Computed values

ordered Mg$_{0.4}$Hg$_{0.6}$S$_{0.4}$Te$_{0.6}$ (space group R3m, #160) | GGA-PBEsol | mean atomic volume 30.0 Å^3/atom
MgPb$_3$Se$_2$Te$_2$ (space group R3m, #160), -2% (10$\bar{1}$0) biaxial strain | r²SCAN | mean atomic volume 29.3 Å^3/atom
Ti$_2$S (titanium sulfide) (space group P6$_3$/mmc, #194) | HSE | mean atomic volume 15.7 Å^3/atom [lab value: Ti2S (Pnnm): volume 14.72 Å³/atom (diffraction)]
Hf$_2$Nb$_2$Si$_3$ (hafnium niobium silicide) (space group C2/m, #12) | GGA-PBEsol | mean atomic volume 17.4 Å^3/atom
CdVF$_6$ (cadmium vanadium fluoride) (space group Fm$\bar{3}$m, #225), without spin polarization | WC | mean atomic volume 16.6 Å^3/atom
Gd$_4$SnPTe$_2$ (space group Cmmm, #65), ordering with P2/m symmetry, 62% of pairs unlike | r²SCAN | mean atomic volume 28.6 Å^3/atom
F (space group R$\bar{3}$m, #166), 4 GPa | r2SCAN+D3(BJ) (remark: doubtful: two programs disagree under rVV10) | mean atomic volume 11.3 Å^3/atom
GaVO$_4$ (gallium vanadium oxide) (space group Cmcm, #63), -0.75% [100] uniaxial strain | PET-OMat-S+D3(BJ) (machine-learned potential) | mean atomic volume 11.8 Å^3/atom
Nb (space group Fd$\bar{3}$m, #227) | HSE | mean atomic volume 18.5 Å^3/atom [lab value: Nb (Im-3m): volume 18.07 Å³/atom (diffraction)]
CuNbO$_3$ (copper niobium oxide) (space group C2/m, #12) | GGA-PBEsol | mean atomic volume 13.7 Å^3/atom [lab value: volume 13.54 Å³/atom (diffraction)]
2H-NbS$_2$, -1% [11$\bar{2}$0] uniaxial strain | GFN1-xTB (tight binding) (remark: doubtful: this method may have relaxed the cell to another structure than the given one) | mean atomic volume 15.7 Å^3/atom
CuAlF$_4$ (copper aluminum fluoride) (space group P$\bar{4}$3m, #215), 4 GPa | LDA | mean atomic volume 12.2 Å^3/atom
La$_2$PbI$_2$ (lanthanum lead iodide) (space group R$\bar{3}$m, #166), +0.5% (001) biaxial strain | r2SCAN+rVV10 | mean atomic volume 40.8 Å^3/atom
PbSnO$_3$ (lead tin oxide) (space group P4/mbm, #127) | GGA-PBEsol | mean atomic volume 13.5 Å^3/atom [lab value: PbSnO3 (Fd-3m): volume 15.39 Å³/atom (diffraction)]
MgGa2Te4 (space group C2) | PET-OMat-S (machine-learned potential) | mean atomic volume 33.5 Å^3/atom
NaRbLa2O4 (space group P-6m2) | GGA-PBEsol | mean atomic volume 17.8 Å^3/atom
AgSn$_2$Se$_3$ (silver tin selenide) (space group Immm, #71), -1% (001) biaxial strain | SevenNet-0 (machine-learned potential) | mean atomic volume 24.9 Å^3/atom
Cd-Sc-Pd-Ni compound CdScPdNi (space group P$\bar{4}$3m, #215) | GGA-PBEsol | mean atomic volume 16.0 Å^3/atom
Sc-Ru compound ScRu$_2$ (space group Fd$\bar{3}$m, #227) | LDA | mean atomic volume 15.6 Å^3/atom
Lu$_2$ZnGe$_2$ (lutetium zinc germanide) (space group Immm, #71) | HSE12s+SOC | mean atomic volume 20.3 Å^3/atom
InVO$_4$-III, 10 GPa | HSE | mean atomic volume 12.2 Å^3/atom [lab value: InVO4 (Cmcm) at ambient pressure: volume 13.53 Å³/atom (diffraction)]
CuAs$_2$O$_6$ (space group P$\bar{1}$, #2), -0.8% [010] uniaxial strain | HSE06+D3 | mean atomic volume 14.1 Å^3/atom
Ir3B2 (space group Imma), -1% uniaxial strain along [001] | GGA-PBEsol | mean atomic volume 11.6 Å^3/atom
CsMg$_2$Zn$_2$As$_3$ (cesium magnesium zinc arsenide) (space group Pmmm, #47) | GGA-PBEsol | mean atomic volume 24.3 Å^3/atom
In5Ga3N8 (space group C2/m) | HSE12 | mean atomic volume 11.2 Å^3/atom
C$_3$H$_{12}$AlN (space group R3m, #160) | rVV10 (remark: doubtful) | mean atomic volume 9.2 Å^3/atom
Ru-Sn compound RuSn$_2$ (space group I4/mcm, #140) | r²SCAN | mean atomic volume 19.6 Å^3/atom [lab value: volume 19.37 Å³/atom (diffraction)]
monoclinic InO8P2Ta (space group C2/m, no. 12) | SevenNet-0 (machine-learned potential) | mean atomic volume 16.5 Å^3/atom
MgHfN$_2$ (magnesium hafnium nitride) (space group P3m1, #156) | HSE | mean atomic volume 12.4 Å^3/atom
ordered Hf$_{0.5}$Ti$_{0.5}$Se$_{1.5}$Te$_{0.5}$ (space group Cm, #8) | rev-vdW-DF2 | mean atomic volume 24.5 Å^3/atom
IrAlO$_4$ (iridium aluminum oxide) (space group I4$_1$md, #109), 7.5 GPa | GGA-PBEsol | mean atomic volume 9.5 Å^3/atom
Fe-Co compound Fe$_3$Co (space group Immm, #71), +1.5% (010) biaxial strain | MEAM (force field) | mean atomic volume 11.9 Å^3/atom